How well do first-principles methods describe calcite-type ScBO3 (R-3c)?

Bulk modulus. Measurements give 166 GPa (synchrotron powder XRD in a diamond anvil cell at room temperature). Calculations give 150.4 GPa with MACE-MPA-0 (machine-learned potential), 181 GPa with r2SCAN+rVV10, 166.6 GPa with PET-OMAD-S (machine-learned potential), 157.6 GPa with PET-OMat-S (machine-learned potential), 166 GPa with AFQMC on the volume (with the RPA's size correction), 176 GPa with r2SCAN, 176 GPa with r2SCAN+U, 172.2 GPa with PBEsol and 159.6 GPa with PBE.

Lattice thermal conductivity at 300 K. Measurements give 23 W/(m K) (thermal conductivity, along c, 300 K, absolute steady-state longitudinal heat flow). Calculations give 15 W/(m K) with Slack's formula on r2SCAN's elastic constants, 18.42 W/(m K) with Boltzmann equation in the hybrid HSE06, by the Boltzmann equation in HSE06, 15.97 W/(m K) with PET-MAD-S 1.6 (machine-learned potential), 18.45 W/(m K) with Boltzmann equation in the hybrid HSE06, 18 W/(m K) with r2SCAN, 15.15 W/(m K) with PBEsol, 16.36 W/(m K) with Boltzmann equation in PET-MAD, on a structure that the potential relaxed and DFT didn't, by the Boltzmann equation in a learned potential and 17.94 W/(m K) with Boltzmann equation in r2SCAN.

Lattice constant a. Experiment gives 4.76 Å (G0_1 type), 4.754 Å (powder, X-ray diffraction at ambient conditions), 4.759 Å and 4.75 Å (calcite type). Calculations give 4.765 Å with PBEsol, 4.793 Å with PBE and 4.763 Å with r2SCAN.

Thermal expansion at 300 K. Experiment gives 1.24 10⁻⁶/K (calcite type, in the basal plane, 298 K) and 9.72 10⁻⁶/K (calcite type, along c, 298 K). Calculations give 5.1 10⁻⁶/K with PBEsol, quasi-harmonic to first order, 5.2 10⁻⁶/K with fully quasi-harmonic phonons in HSE06 (with r2SCAN's k-mesh correction), 5 10⁻⁶/K with r2SCAN, quasi-harmonic to first order, 5.3 10⁻⁶/K with PBEsol, fully quasi-harmonic, 4.686 10⁻⁶/K with PBEsol, 5.963 10⁻⁶/K with PET-OMAD-S (machine-learned potential), 5.1 10⁻⁶/K with r2SCAN and 5.1 10⁻⁶/K with first-order quasi-harmonic phonons in HSE06 (with r2SCAN's k-mesh correction).

Lattice constant c. Experiment gives 15.262 Å (calcite), 15.321 Å, 15.3 Å (G0_1 type) and 15.27 Å (calcite type). Calculations give 15.47 Å with PBE, 15.3 Å with r2SCAN and 15.22 Å with PBEsol.

Density. Measurements give 3.45 g/cm³ (calcite type). Calculations give 3.52 g/cm³ with HSEsol, 3.49 g/cm³ with r2SCAN0, 3.46 g/cm³ with SCAN, 3.44 g/cm³ with HSE06, 3.36 g/cm³ with PBE, 3.46 g/cm³ with r2SCANh, 3.44 g/cm³ with r2SCAN+U, 3.34 g/cm³ with BEEF-vdW, 3.455 g/cm³ with PBEsol, 3.44 g/cm³ with r2SCAN and 3.47 g/cm³ with r2SCAN+rVV10.

Volume. Measurements give 9.93 Å³/atom (diffraction). Calculations give 10.02 Å³/atom with r2SCAN, 9.956 Å³/atom with SCAN+rVV10, 10.02 Å³/atom with PET-MAD-S 1.6 (machine-learned potential), 10.25 Å³/atom with PBE, 9.94 Å³/atom with r2SCAN+rVV10, 9.662 Å³/atom with LDA, 10.32 Å³/atom with BEEF-vdW, 10.46 Å³/atom with revPBE, 10.02 Å³/atom with r2SCAN+U, 10.53 Å³/atom with RPBE, 10.01 Å³/atom with HSE06, 9.975 Å³/atom with PBEsol, 9.79 Å³/atom with HSEsol and 9.98 Å³/atom with AFQMC on the volume (with the RPA's size correction).